Simulation summary

revPBE gives ZrSiGe2 (space group P-4m2) a DOS near EF (about ±0.2 eV) of 0.510 states/eV per atom and a mean Fermi velocity ⟨vF⟩ of 2.936 10⁵ m/s. PBE+D3(BJ) predicts that Mg4CdSe5 (space group R3m) has a hole effective mass mh* harmonically averaged over directions of 0.488 mₑ. GFN1-xTB (tight binding) gives AlP (aluminum phosphide) (space group R-3m, No. 166) an incompressibility of 56 GPa. As measured, AlP (F-43m) has a bulk modulus of 95 GPa. DFT (r2SCAN) gives beta-cobalt a C12 of 173.8 GPa, a C44 of 163.0 GPa, a highest spin magnetic moment among all atomic sites of 1.875 μB, a Poisson's ratio νH in the Hill approximation of 0.285, a vL (polycrystal) of 6.225 km/s and a transverse acoustic velocity vT in polycrystalline form of 3.411 km/s. Experimentally, Co (Fm-3m) has a C12 of 160 GPa (298 K), a C44 of 92 GPa (298 K) and a Poisson's ratio of 0.337 (β (fcc), 298 K). Experimentally, Co (P63/mmc) has a transverse speed of sound of 3.049 km/s (298 K). Experimentally, Co (cubic close-packed (fcc), nanocrystalline, Fm-3m) has an ordered moment of 1.8 μB (film, 21.6 nm, for Co, 300 K, SQUID magnetometry). Experimentally, Co (fcc + hcp) has a longitudinal speed of sound of 5.749 km/s (polycrystal, cast, mixed 33% fcc and 67% hcp).